First-principles data

[GW (G0W0 from PBEsol)] 4H-SiC (P63mc), -1.2% biaxial strain in the (0001) plane: calculated E_g^dir = 4.235 eV [experiment: unstrained SiC (cubic, F-43m): smallest direct gap 6.0 eV (300 K)]
[GW (G0W0 from PBEsol)] InAlPAs (Pmm2), +2% uniaxial strain along [100]: calculated E_g^dir = 1.839 eV
[HSE06@PBE] CaZn2O3 (R3), at 5 GPa: calculated E_g^dir = 3.338 eV
[r²SCAN] InGaN2 (P-4m2, #115): calculated E_g^dir = 0.821 eV [experiment: In0.5Ga0.5N (alloy, wurtzite, P63mc): band gap 1.75 eV (film, 295 K, optical absorption)]
[PBE0] Li2Cu2TeO6 (C2/m, #12): calculated E_g^dir = 4.810 eV, largest single-site spin moment (m_max) = 0.733 μ_B
[GW (G0W0 from PBE)] YGaAl2N4 (P3m1), on the lattice of InGaAl2N4: calculated E_g^dir = 3.543 eV
[HSE06@PBE] MgZnO2 (Pmmn, #59), -1% equibiaxial strain in (010): calculated E_g^dir = 4.848 eV [experiment: MgZnO2 (alloy, P63mc): band gap 4.5 eV (film)]
[GW (G0W0 from PBE)] AlN (F-43m), +1% uniaxial strain along [001]: calculated E_g^dir = 5.362 eV [experiment: AlN (F-43m): smallest direct gap 5.93 eV (film, spectroscopic ellipsometry)]
[HSEsol] TiGe (F-43m, #216), same cell size and shape as SnGe: calculated E_g^dir = 0.864 eV
[PBE] GeSi5N8 (I-4, #82), +1.6% equibiaxial strain in (001): calculated E_g^dir = 3.563 eV
[HSE06@PBE] fluorite CdF2 (Fm-3m), at 4.5 GPa: calculated E_g^dir = 5.701 eV [experiment: CdF2 (Fm-3m) at ambient pressure: smallest direct gap 8.7 eV]
[revPBE] KNaH2Se2 (Pm): calculated E_g^dir = 2.496 eV
[PBE+SOC] SbRb3 (Fm-3m, #225), same cell size and shape as SbK3: calculated E_g^dir = 1.079 eV [experiment: SbRb3 (cubic, Li3Bi type, Fm-3m): band gap 1.0 eV (p-type)]
[PBE+D4] AlAs, pressurized to 4 GPa: calculated E_g^dir = 2.412 eV [experiment: AlAs (F-43m) at ambient pressure: smallest direct gap 3.02 eV]
[PBE0@PBE] HCdOCl (P63mc), +2.4% uniaxial strain along [11-20]: calculated E_g^dir = 4.560 eV
[PBE+D3] Mg3Zn5S7Se (P3m1, #156): calculated E_g^dir = 1.800 eV
[PBE] α-NaH2N (Fddd), +4.5% uniaxial strain along [001], other dimensions held: calculated E_g^dir = 2.011 eV
[GW (G0W0 from LDA)] cubic SrTiO3 (Pm-3m, #221), -1.2% uniaxial deformation along [111]: calculated E_g^dir = 3.744 eV [experiment: unstrained SrTiO3 (cubic perovskite, Pm-3m): smallest direct gap 3.75 eV]
[PBEsol] InGaAl2As3Sb (P21, #4), pressurized to 1.5 GPa: calculated E_g^dir = 0.681 eV
[PBE] AgTlTeO3 (Iba2, #45), [100]–[010] shear strain: +3.38%: calculated E_g^dir = 2.047 eV
[PW91] cubic perovskite CsCdF3: calculated E_g^dir = 4.588 eV
[PBEsol] CsNaF2 (R-3m, #166), under biaxial strain of +1.5% in the (0001) plane, other dimensions fixed: calculated E_g^dir = 5.222 eV
[revTPSS] Ge2SiN4 (I-42d, #122), +3% strain along [100], no Poisson relaxation: calculated E_g^dir = 2.130 eV
[HSE06@PBE] NaSbSe2 (R-3m): calculated E_g^dir = 1.421 eV [experiment: NaSbSe2 (Fm-3m): band gap 1.3 eV (298 K, approximate)]
[PBE0] Sn2ZrTiO6 (P4mm): calculated E_g^dir = 3.766 eV
[r²SCAN] LaNbO4 (P-4m2, #115): calculated E_g^dir = 2.407 eV [experiment: LaNbO4 (monoclinic fergusonite, C2/c): band gap 4.35 eV (powder, UV-vis diffuse reflectance)]
[GW (G0W0 from LDA)] rocksalt ZnO, +2% equibiaxial strain in (111): calculated E_g^dir = 2.885 eV [experiment: unstrained ZnO (P63mc): band gap 3.25 eV (direct)]
[GW (G0W0 from PBEsol)] CaCl2-type PtO2, +2.4% equibiaxial strain in (001): calculated E_g^dir = 1.319 eV
[PBEsol0] CuPt-ordered InGaAs2 (R3m, #160): calculated E_g^dir = 0.685 eV [experiment: Ga0.5In0.5As (alloy, F-43m): band gap 0.72 eV (polycrystal, 300 K, direct, n = 5e16 to 2.5e18 cm-3, photoconductivity)]
[PBE] Li2Bi2Se3S (Imm2, #44): calculated E_g^dir = 0.716 eV
[PBE0@PBE] MgZnSe2 (Cm, #8): calculated E_g^dir = 3.552 eV
[PBE] MgPb4Se3Te2 (Cm, #8), [100]–[010] shear strain: +1.5%: calculated E_g^dir = 0.877 eV